DFT results

pyrite FeS2 (space group Pa-3); DFT-PBEsol; cell volume per atom: 12.6 Å³ per atom [lab value: volume = 13.25 Å³/atom (295 K, diffraction)]
Na2PdClBr3 (space group Amm2); r²SCAN+SOC; cell volume per atom: 27.1 Å³ per atom
monoclinic Pd<sub>3</sub>Ag<sub>2</sub>AuO<sub>6</sub> (space group P2/m); DFT-PBEsol; formation energy per atom: -0.31 eV per atom
tetragonal VZrCN (space group I4<sub>1</sub>md); DFT-r2SCAN; cell volume per atom: 10.8 Å³ per atom
trigonal VSn<sub>2</sub>S<sub>5</sub>Se (space group P3m1), with the lattice vectors of ZrSn<sub>2</sub>S<sub>5</sub>Se; HSE06+D3(BJ); theoretical band gap: 0.00 eV
orthorhombic TaNbV (space group Imma); r²SCAN-L; density of electronic states g(E) within roughly 0.4 eV on either side of the Fermi level: 1.129 states/eV per atom; ΔH<sub>mix</sub> relative to TaV<sub>2</sub> (Fd-3m) and TaNb<sub>2</sub> (Fd-3m): 27.29 meV/atom
trigonal In<sub>2</sub>SiSTe<sub>2</sub> (space group P3m1); DFT-r2SCAN; density of electronic states g(E) within roughly 0.2 eV on either side of the Fermi level: 0.228 states/eV per atom
PdPt5Fe2 (space group I4/mmm); DFT-HSE06 (remark: not the ground state); theoretical band gap: 0.00 eV
cubic ZnPd<sub>2</sub>Cu (space group Fm-3m), (110) biaxial strain, ε = -1.6%; DFT-HSE06; density of electronic states g(E) within roughly 0.2 eV on either side of the Fermi level: 0.120 states/eV per atom; strain energy: 6.225 meV/atom; mean in-plane stress (negative in compression): -4.735 GPa
BaSrCu2S2F2 (space group P4mm); DFT-PBEsol; static ε<sub>r</sub>: 13.5
L12 Pt<sub>3</sub>Sn, +2% equibiaxial strain in (001), other strain components zero; DFT-PBEsol (remark: without LO-TO splitting); maximum zone-center phonon frequency (no LO-TO splitting): 159 cm-1
monoclinic Au<sub>2</sub>In<sub>2</sub>S<sub>3</sub>Se (space group C2); r²SCAN+SOC; cell volume per atom: 25.4 Å³ per atom
monoclinic LiInZrSe<sub>3</sub> (space group P2<sub>1</sub>/m); DFT-HSE06; formation energy per atom: -1.17 eV per atom
tetragonal ZrTaFe<sub>2</sub> (space group P4/mmm); SevenNet-0 (machine-learned potential) (remark: without LO-TO splitting); maximum zone-center phonon frequency (no LO-TO splitting): 186 cm-1
tetragonal ZrTaSi (space group P4/nmm); TM; density of electronic states g(E) within roughly 0.2 eV on either side of the Fermi level: 0.437 states/eV per atom
monoclinic La<sub>4</sub>PAsBiSb (space group P2/m); DFT-HSE06; density of electronic states g(E) within roughly 0.2 eV on either side of the Fermi level: 0.071 states/eV per atom; shear modulus (VRH average): 37.93 GPa; Hill-averaged Young's modulus: 94.67 GPa; isotropic Poisson ratio (VRH): 0.248; speed of sound (longitudinal, polycrystalline): 4.186 km s⁻¹; isotropic aggregate V<sub>S</sub>: 2.424 km s⁻¹